DFT results

compound	space group	case	measured	method	mean atomic volume [A^3/atom]
zeta-Mn2N	Pbcn	-	-	SevenNet-0 (machine-learned potential)	9.8
tantalum osmium silver oxide TaOsAgO6	P312	-	-	PET-OMat-S (machine-learned potential)	13.2
tantalum cobalt silicide TaCoSi	P4_2/mmc	-	-	r²SCAN	15.1
rock-salt YN	Fm-3m	-	volume = 14.65 Å³/atom (diffraction)	BEEF-vdW	14.8
MgPb5Se3Te3	P3m1	-1.5% biaxial strain in the (11-20) plane	-	HSE	29.8
TiMoP2	P63/mmc	-	-	r²SCAN	14.8
C10H6O6	C2/c	at 1.5 GPa	C10H6O6 (C2/c) at ambient pressure: volume = 10.47 Å³/atom (296 K, diffraction)	r2SCAN+D3(BJ)	9.0
intermetallic NiPt4Ag3	P3m1	-	-	GGA-PBEsol	15.1
intermetallic VPt3Zn2	P4/mmm	+1.6% biaxial strain in the (001) plane	-	GGA-PBEsol	14.1
intermetallic CoIrAl2	I4/mmm	-	-	r²SCAN	12.5
ordered Ba0.25Sr0.75PtTe	C2/m	-0.5% uniaxial strain along [010]	-	HSE	27.0
intermetallic Ti2TaCu6	P6/mmm	at 1.5 GPa	-	GGA-PBEsol	12.9